Calculated properties

SrInYO4 (Pnma), random substitutional alloy by DFT (r2SCAN) -> volume 14 Å³ per atom
Cu0.75Ag0.25GaTe2 (I-42d), random substitutional alloy by r2SCAN+rVV10 -> volume 28 Å³ per atom
beta-Pb3(PO4)2 (R-3m) by r2SCAN+rVV10 -> volume 13 Å³ per atom; vs expt.: Pb3(PO4)2 (C2/c): volume 13.90 Å³/atom (298 K, diffraction)
Y2O2.938Se0.062 (Ia-3), random substitutional alloy by DFT (r2SCAN) -> volume 15 Å³ per atom
CuAlTe0.75Se1.25 (I-42d), random substitutional alloy by r2SCAN+rVV10 -> volume 23 Å³ per atom
Zr0.5Sc0.5Ge2 (Cmcm), random substitutional alloy by DFT (r2SCAN) -> volume 18 Å³ per atom
V0.722Cr0.278Si2 (P6_222), random substitutional alloy by DFT (r2SCAN) -> volume 12 Å³ per atom
MnAl0.25Ga0.75 (P4/mmm), random substitutional alloy by DFT (r2SCAN) -> volume 14 Å³ per atom
Pm2GeCl2 (R-3m) by r2SCAN+rVV10 -> volume 28 Å³ per atom
CrNbTe4 (P2/m) by r2SCAN+rVV10 -> volume 27 Å³ per atom
Cu3Au-type ScIr3 by DFT (r2SCAN) -> volume 15 Å³ per atom
CrAs (chromium arsenide) (P6_3/mmc) by DFT (r2SCAN) -> volume 17 Å³ per atom; vs expt.: CrAs (Pnma): volume 15.57 Å³/atom (diffraction)
CaBi4O9 (P2/c) by DFT (r2SCAN) -> volume 15 Å³ per atom
Ca0.246Sr0.754O (Fm-3m), random substitutional alloy by DFT (r2SCAN) -> volume 16 Å³ per atom
SrSi0.625Ge0.375O3 (C2/c), random substitutional alloy by DFT (r2SCAN) -> volume 15 Å³ per atom
La3WO6(BO3) (P63) by DFT (r2SCAN) -> volume 14 Å³ per atom; vs expt.: volume 13.25 Å³/atom (diffraction)